Simulation summary

rhombohedral Li2TaNbS6 [No. 148], uniaxial [0001] strain of -1.5%; SCAN; density of states N(E) averaged over approximately EF ± 0.2 eV 0.026 states/eV per atom
rock-salt CsCl [Fm-3m]; GW (G0W0 from LDA); calculated lowest direct bandgap 7.627 eV; vs measured: CsCl (CsCl type, Pm-3m): band gap 8.3 eV (mostly low-temperature values)
orthorhombic CuTaS3 [No. 62], (001) in-plane biaxial strain of +1.2%; PW91; calculated electronic band gap 0.5 eV; vs measured: CuTaS3 (Pnma): optical gap 1.0 eV (roughly, at an unstated temperature, by diffuse reflectance, on a powder)
rhombohedral InGaN2 [No. 160], (0001)-plane biaxial strain: +2.25%, cell clamped out of plane; GGA-PBEsol; energy relative to the unstrained structure 14.05 meV per atom; average in-plane normal stress (+ tensile, − compressive) 7.307 GPa